r2SCAN run on Y3In in P63/mmc finished: maximum local magnetic moment = 0.38 μB, net magnetization = 0.18 T, abs(P(EF)) = 63 %, E(lowest non-FM order) − E(FM) = 12 meV per magnetic atom
r2SCAN run on Mg4Ti5OsO16 in P1, No. 1 finished: maximum local magnetic moment = 0.95 μB, net magnetization = 0.00 T, E(lowest non-FM order) − E(FM) = -15 meV per magnetic atom
r²SCAN+rVV10 run on SrV4O9 in P4/n, No. 85 finished: maximum local magnetic moment = 0.67 μB, net magnetization = 0.00 T, E(lowest non-FM order) − E(FM) = -7 meV per magnetic atom
r2SCAN run on K2MnO3 in Cmcm finished: maximum local magnetic moment = 2.27 μB, net magnetization = 0.00 T, E(lowest non-FM order) − E(FM) = -21 meV per magnetic atom
r2SCAN run on PuAl4 in Imma, No. 74 finished: maximum local magnetic moment = 4.97 μB, net magnetization = 0.00 T, abs(P(EF)) = 0.00 %, E(lowest non-FM order) − E(FM) = -95 meV per magnetic atom
r²SCAN+U run on Ruddlesden-Popper Sr2MnO4 finished: maximum local magnetic moment = 2.55 μB, net magnetization = 0.00 T, E(lowest non-FM order) − E(FM) = -57 meV per magnetic atom [experiment: ordered moment = 2.42 μB (K2NiF4 type, for Mn, along c, neutron diffraction)]
r2SCAN run on Ni5Pt6Sn in Immm finished: maximum local magnetic moment = 1.00 μB, net magnetization = 0.40 T, abs(P(EF)) = 64 %, E(lowest non-FM order) − E(FM) = 18 meV per magnetic atom
r2SCAN run on Fe2Be in I4/mmm finished: maximum local magnetic moment = 2.56 μB, net magnetization = 1.78 T, abs(P(EF)) = 48 %, E(lowest non-FM order) − E(FM) = 103 meV per magnetic atom
r2SCAN run on Ba3SnN in P4/mmm, No. 123 (remark: the magnetic order is undecided) finished: maximum local magnetic moment = 0.34 μB, net magnetization = 0.06 T, abs(P(EF)) = 62 %, E(lowest non-FM order) − E(FM) = 0.0 meV per magnetic atom
r2SCAN run on CaIrCu in Imma, No. 74 finished: maximum local magnetic moment = 0.32 μB, net magnetization = 0.07 T, abs(P(EF)) = 14 %, E(lowest non-FM order) − E(FM) = 6 meV per magnetic atom
r²SCAN0 run on Hf7VO16 in P1 (remark: the magnetic order is undecided) finished: maximum local magnetic moment = 0.77 μB, net magnetization = 0.04 T, E(lowest non-FM order) − E(FM) = 0.0 meV per magnetic atom
r2SCAN run on Co5Ga in C2/m finished: maximum local magnetic moment = 1.86 μB, net magnetization = 1.46 T, abs(P(EF)) = 58 %, E(lowest non-FM order) − E(FM) = 61 meV per magnetic atom
r2SCAN run on Y2Co2In in Immm (remark: the magnetic order is undecided) finished: maximum local magnetic moment = 1.60 μB, net magnetization = 0.22 T, abs(P(EF)) = 47 %, E(lowest non-FM order) − E(FM) = 3 meV per magnetic atom
r²SCAN+rVV10 run on Cd11Zn4IrTe16 in I-42m finished: maximum local magnetic moment = 1.33 μB, net magnetization = 0.00 T, E(lowest non-FM order) − E(FM) = -16 meV per magnetic atom
r²SCAN+rVV10 run on KBa2O in Cmme, No. 67 finished: maximum local magnetic moment = 0.07 μB, net magnetization = 0.00 T, abs(P(EF)) = 0.00 %
r2SCAN run on LaCo5P3 in Cmcm, No. 63 finished: maximum local magnetic moment = 0.92 μB, net magnetization = 0.32 T, abs(P(EF)) = 32 %, E(lowest non-FM order) − E(FM) = 6 meV per magnetic atom
r²SCAN+rVV10 run on Ag6ScF12 in R-3, No. 148 (remark: the magnetic order is undecided) finished: maximum local magnetic moment = 0.32 μB, net magnetization = 0.13 T, E(lowest non-FM order) − E(FM) = 4 meV per magnetic atom
r2SCAN run on V72ZnGe23N24 in Fmm2 (remark: the magnetic order is undecided) finished: maximum local magnetic moment = 0.67 μB, net magnetization = 0.01 T, abs(P(EF)) = 2 %
r2SCAN run on Co25Ni4 in I-43m, No. 217 finished: maximum local magnetic moment = 2.06 μB, net magnetization = 1.78 T, abs(P(EF)) = 76 %, E(lowest non-FM order) − E(FM) = 33 meV per magnetic atom
r²SCAN+U+rVV10 run on Ni2ScSbO6 in R3, No. 146 finished: maximum local magnetic moment = 1.68 μB, net magnetization = 0.00 T, E(lowest non-FM order) − E(FM) = -15 meV per magnetic atom [experiment: ordered moment = 1.72 μB (for Ni, 4 K, neutron powder diffraction)]
r2SCAN run on PrCoC2 in Cc, No. 9 (remark: 4f moments left out; the magnetic order is undecided) finished: maximum local magnetic moment = 0.23 μB, net magnetization = 0.00 T, abs(P(EF)) = 0.00 %, E(lowest non-FM order) − E(FM) = -1 meV per magnetic atom
r2SCAN run on spinel MgCr2S4 finished: maximum local magnetic moment = 2.80 μB, net magnetization = 0.53 T, E(lowest non-FM order) − E(FM) = 8 meV per magnetic atom
r2SCAN run on Co4Pt5 in I4/mmm, No. 139 finished: maximum local magnetic moment = 2.16 μB, net magnetization = 0.90 T, abs(P(EF)) = 39 %, E(lowest non-FM order) − E(FM) = 22 meV per magnetic atom
r2SCAN run on Hf2Ti3Ga4 in P21/c finished: maximum local magnetic moment = 0.89 μB, net magnetization = 0.00 T, abs(P(EF)) = 0.00 %, E(lowest non-FM order) − E(FM) = -6 meV per magnetic atom